Computed values

With GGA-PBEsol, we obtain for ThPd2Si2 (space group I4/mmm) (remark: without LO-TO splitting) a maximum zone-center phonon frequency (no LO-TO splitting) of 422 cm⁻¹.
Experimentally, MoSe2 (bilayer, P63/mmc) has a highest zone-centre phonon of 354 cm⁻¹ (few layers, 2 layers, 4 K, near-resonant Raman). With GFN1-xTB (tight binding), we obtain for 3R-molybdenum diselenide (-3% biaxial strain in the (0001) plane, other dimensions held) (remark: doubtful: it relaxed to a cell whose proportions differ from the given one's by over 8%; without LO-TO splitting) a maximum zone-center phonon frequency (no LO-TO splitting) of 300 cm⁻¹.
With MACE-MPA-0 (machine-learned potential), we obtain for chromium(III) telluride (space group R-3) (remark: without LO-TO splitting) a maximum zone-center phonon frequency (no LO-TO splitting) of 216 cm⁻¹.
With DFT-LDA, we obtain for alpha-zirconium (-2.4% biaxial strain in the (0001) plane) (remark: without LO-TO splitting) a maximum zone-center phonon frequency (no LO-TO splitting) of 178 cm⁻¹.
With rVV10, we obtain for Ge2Ga2Te5 (space group P-3m1) (remark: without LO-TO splitting) a maximum zone-center phonon frequency (no LO-TO splitting) of 163 cm⁻¹.
Calculations on Pb2NI (space group R-3m) with PET-MAD-S 1.6 (machine-learned potential) (remark: without LO-TO splitting) yield a maximum zone-center phonon frequency (no LO-TO splitting) of 327 cm⁻¹.
With MACE-MPA-0 (machine-learned potential), we obtain for IrCo4 (space group I4/mmm) (remark: without LO-TO splitting) a maximum zone-center phonon frequency (no LO-TO splitting) of 219 cm⁻¹.
Calculations on a freestanding sheet of ordered AlSe0.5S0.5 with CHGNet 0.3.0 (machine-learned potential) (remark: without LO-TO splitting) yield a maximum zone-center phonon frequency (no LO-TO splitting) of 495 cm⁻¹.